According to rev-vdW-DF2, Bi2Ge3O9 (P6_3/m) (biaxially strained by -2.4% in the (11-20) plane) has a volume of 14.5 Å³ per atom. Experiment gives unstrained Bi2Ge3O9 (P63/m) a volume of 14.86 Å³/atom (diffraction).